DFT results

PET-OMat-S (machine-learned potential) run on FePt₂Ni₆ (space group C2/m, #12), (001) surface plane, slab thickness = 14.4 Å finished: specific surface energy = 2.49 J/m^2
r²SCAN+D4 run on Cd₂Hg₃Zn₂Te₇ (space group P1, #1), Ga substitutional on Hg (Ga(Hg)) (site 3 of 3), 1-in-6 replacement (remark: doubtful: it includes the strain energy of another functional's geometry) finished: ΔE_sub = 0.34 eV
HSE run on Hf₂V₃Mo₂ (space group C2/m, #12) (remark: doubtful: this method may have relaxed the cell to another structure than the given one) finished: cell volume per atom = 16.3 A^3/atom
PET-OMat-S (machine-learned potential) run on Be₄Sn₄P₆BiSb (space group P1, #1) finished: VRH shear modulus G = 40.12 GPa, modulus of elasticity (Hill average) = 98.84 GPa, highest phonon frequency at q = 0 for the cell used in the calculation = 554.2 cm-1, ΔH_mix relative to Be₂Sn₂P₃Sb (C2) and Be₂Sn₂P₃Bi (C2) = 0.498 meV per atom, Voigt-Reuss-Hill Poisson ratio ν_VRH = 0.232, speed of sound (longitudinal, polycrystalline) = 4.897 km s⁻¹
GGA-PBEsol run on Ba₈Au₅Ag (space group I-4, #82), neutral Ba vacancy (V(Ba)) (next to 3 Au), cell size N_atoms = 28 finished: density of electronic states g(E) within roughly 0.4 eV on either side of the Fermi level = 0.737 states/eV per atom
r²SCAN+SOC run on ordered Ga₀.₄Al₀.₆ (space group R-3m, #166), (10-11) surface plane, slab thickness = 7.5 Å (remark: doubtful) finished: density of electronic states g(E) within roughly 0.2 eV on either side of the Fermi level = 0.305 states/eV per atom
MACE-MPA-0 (machine-learned potential) run on IrRuRh₄Ni₂Al₈ (space group Imm2, #44) finished: formation energy per atom = -0.92 eV atom⁻¹
r²SCAN run on CoPS (space group Pmn2₁, #31), (010) surface plane, slab thickness = 13.1 Å (remark: doubtful) finished: E_vac − EF = 5.18 eV
MACE-MPA-0 (machine-learned potential) run on In₃Bi₃Se₈ (space group R-3m, #166), Si substitutional on Bi (Si(Bi)), 1-in-6 replacement finished: ΔE_sub = 0.97 eV
r²SCAN run on Ti3VPdSi3 (space group Pm), neutral Pd vacancy, 32-atom cell finished: density of electronic states g(E) within roughly 0.4 eV on either side of the Fermi level = 0.732 states/eV per atom
r²SCAN run on Y₃Al (space group Pm-3m, #221), (111) surface plane, slab thickness = 5.4 Å finished: specific surface energy = 1.04 J/m^2
r²SCAN run on LaCu4Ga (space group F-43m), Zn substituting for Cu, 1 in 16 finished: ΔE_sub = 0.23 eV
GGA-PBEsol run on Ba₂SrMg (space group P4/mmm, #123), In substitutional on Mg (In(Mg)), 1-in-8 replacement finished: ΔE_sub = -0.91 eV
vdW-DF2 run on Sc₂Zn₃Si (space group Fmmm, #69) finished: density of electronic states g(E) within roughly 0.4 eV on either side of the Fermi level = 0.580 states/eV per atom
r²SCAN run on rutile VO₂ (space group P4₂/mnm, #136), (100) surface plane, slab thickness = 4.5 Å finished: magnetization M = 0.33 Bohr magnetons per atom
HSE run on ZrCoPt₂ (space group I4/mmm, #139), (100) surface plane, slab thickness = 3.9 Å finished: calculated bandgap = 0.00 eV
v2-sregTM run on rock salt InAs, (110) surface plane, slab thickness = 8.0 Å finished: density of electronic states g(E) within roughly 0.2 eV on either side of the Fermi level = 0.360 states/eV per atom
mBEEF run on TaIr (space group P4/mmm, #123), (110) surface plane, slab thickness = 4.0 Å finished: E_vac − EF = 4.50 eV
HSE run on Ba2NCl (space group R-3m), O substituting for Cl, 25% O (remark: doubtful) finished: calculated width of the largest electronic gap close to EF = 1.343 eV
r²SCAN run on 9R Li (space group R-3m, #166) finished: cell volume per atom = 20.4 A^3/atom [measured: volume = 21.06 Å³/atom (20 K, diffraction)]
AM05 run on SrLa₃Au₄ (space group P4/mmm, #123), neutral La vacancy (V(La)) (site 3 of 3), vs. pure elements, 32 atoms/cell (remark: doubtful: it includes the strain energy of another functional's geometry) finished: E_form = 2.46 eV
r²SCAN+D3(BJ) run on NbO₂I (space group Pnma, #62), 2D sheet, 2-layer stack finished: calculated bandgap = 1.14 eV
HISS+SOC run on TaIrCo (space group P63/mmc), (10-10) surface, 14.6 Å film finished: calculated bandgap = 0.00 eV
PET-OMat-S (machine-learned potential) run on Ta3Nb4Co6 (space group R-3m) finished: lowest zone-centre optic mode frequency (negative when imaginary) = 73.28 cm-1